Within PET-OMAD-S (machine-learned potential), cesium chloride (CsCl) (Pm-3m) ((110)-plane biaxial strain: -4.5%) is found to have an energy relative to the unstrained cell of 18.57 meV/atom and a mean in-plane stress, positive in tension of -2.247 GPa.

Within SCAN, HfZr2SiO8 (Cm) is found to have a theoretical band gap of 4.01 eV.

indium monotelluride (InTe) (P63/mmc) (+0.75% [11-20] uniaxial strain) was studied in PBE+D3(BJ), where its mean transverse strain equals -0.187 %.

Within LDA (VWN), TiMo6 (Fmmm) is found to have a density of states within about 0.2 eV of the Fermi level of 0.725 states/eV per atom.

Within GW (G₀W₀@PBE), Sr2ZrHfO6 (Fm-3m) is found to have a theoretical smallest direct gap of 5.069 eV.

platinum (Pt) was studied in DFT-r2SCAN, where its volume equals 15.3 Å³/atom. When Pt (Fm-3m) is measured, the volume is 15.09 Å³/atom (diffraction).

Within DFT-PBEsol, Sr2BiNbO6 (I4/m) is found to have a formation energy of -2.52 eV/atom.

Cu2InAlO4 (P2/m) (+1.5% [010] uniaxial strain) was studied in mBJ, where its theoretical band gap equals 1.33 eV.

Within GLLB-SC, AuLi7O4 (R-3m) (pressure: 4 GPa) is found to have a theoretical smallest direct gap of 5.227 eV.

Within DFT-PBE, orthorhombic distrontium silicide (Pnma) ((010)-plane biaxial strain: +0.75%) is found to have an energy relative to the unstrained cell of 0.355 meV/atom and a mean in-plane stress, positive in tension of 0.385 GPa.

SmMn6Ge4Si2 (P6/mmm) was studied in DFT-PBE (remark: 4f levels left out), where its theoretical gap between filled and empty bands at the mesh's k-points, which can be wider than the band gap (0 if under 0.1 eV) equals 0.00 eV.

Within DFT-PBEsol, NaCrSe2 (R-3m) (+1.5% [1-100] uniaxial strain) (remark: doubtful) is found to have a mean electron effective mass of 0.39 m_e.

Within PBE+D3(BJ), tetradymite-type Sb2SeTe2 ((0001)-plane biaxial strain: -0.75%) is found to have a volume of 29.5 Å³/atom. Experiment gives unstrained Sb2SeTe2 (R-3m) a volume of 30.32 Å³/atom (302 K, diffraction).

Within DFT-PBEsol, Mg3HgS4 (P3m1) is found to have a mean electron effective mass of 0.19 m_e.

Mn5Fe5Si6 (Amm2) was studied in DFT-PBE, where its largest spin moment on one atom equals 2.800 μB.

CoPdGeSi (Pmn21) was studied in DFT-PBE (remark: doubtful: it includes the strain energy of another functional's geometry), where its formation energy equals -0.31 eV/atom.

Within PET-OMAD-S (machine-learned potential), Ti2W5 (Fmmm) is found to have a shear modulus (Hill average) of 76.14 GPa and a Young's modulus (Hill average) of 205.3 GPa.

CsCl-type ScAl was studied in DFT-PBEsol, where its lattice constant a equals 3.342 Å, its density equals 3.201 g/cm³, its mean distance to the nearest neighbour equals 2.894 Å, its shortest distance from Al to its first shell of neighbours equals 2.894 Å and its longest distance from Al to its first shell of neighbours equals 2.894 Å. As measured, it has a = 3.45 Å (CsCl type, 298 K).

Sb2SC (P63/mmc) was studied in DFT-PBE (remark: doubtful: it includes the strain energy of another functional's geometry), where its formation energy equals 0.75 eV/atom.

Within PET-OMAD-S (machine-learned potential), zinc-blende AlAs (F-43m) (-3% biaxial strain in the (110) plane) is found to have an energy relative to the unstrained cell of 18.20 meV/atom and a mean in-plane stress, positive in tension of -4.299 GPa.

Within DFT-PBEsol, ZrNbN2 (Imma) is found to have a formation energy of -1.59 eV/atom.

Within DFT-PBEsol, orthorhombic magnesium silicon nitride is found to have a hole mass (harmonic mean over directions) of 1.401 m_e.

A sheet of BiGaTe3 was studied in DFT-PBE (remark: doubtful), where its electron affinity equals 4.95 eV.

Within rev-vdW-DF2, WSTe (Pm) ((001)-plane biaxial strain: +2%) is found to have a volume of 22.6 Å³/atom.

GaAl7P8 (Pm) (uniaxial strain ∥ [010]: +2%, transverse dimensions constant) was studied in DFT-r2SCAN, where its mean distance to the nearest neighbour equals 2.379 Å, its shortest distance from Ga to its first shell of neighbours equals 2.378 Å and its longest distance from Ga to its first shell of neighbours equals 2.392 Å.

LuGe2 (Cmmm) ((100)-plane biaxial strain: -1%) was studied in DFT-r2SCAN, where its volume equals 19.8 Å³/atom.

Within GFN1-xTB (tight binding), BiTe (P-3m1) (-1.5% biaxial strain in the (0001) plane) is found to have a volume of 30.7 Å³/atom. Experimentally, unstrained BiTe (P-3m1) has a volume of 33.94 Å³/atom (diffraction).

ScPb2SbO6 (P4/mmm) ((100)-plane biaxial strain: +1.2%) was studied in DFT-r2SCAN, where its mean electron effective mass equals 0.31 m_e.

ZrTi2Nb2N5 (R3m) (-3.6% uniaxial strain along [0001]) was studied in DFT-r2SCAN, where its lattice constant a equals 3.129 Å, its lattice constant c equals 36.84 Å, its density equals 7.063 g/cm³, its mean distance to the nearest neighbour equals 2.174 Å, its shortest distance from Zr to its first shell of neighbours equals 2.242 Å and its longest distance from Zr to its first shell of neighbours equals 2.243 Å.

Au2GaAlS4 (I-4) (pressure: 4.5 GPa) was studied in DFT (LDA), where its theoretical band gap equals 0.60 eV.

Within DFT-PBEsol, TaNb3C2N2 (I4/mmm) ((001)-plane biaxial strain: -1.5%) (remark: without LO-TO splitting) is found to have a highest zone-center phonon frequency of 642 cm-1.

HfTi3 (Pmmm) was studied in TPSS, where its density of states within about 0.2 eV of the Fermi level equals 1.649 states/eV per atom and its mean Fermi velocity equals 2.693 10⁵ m/s.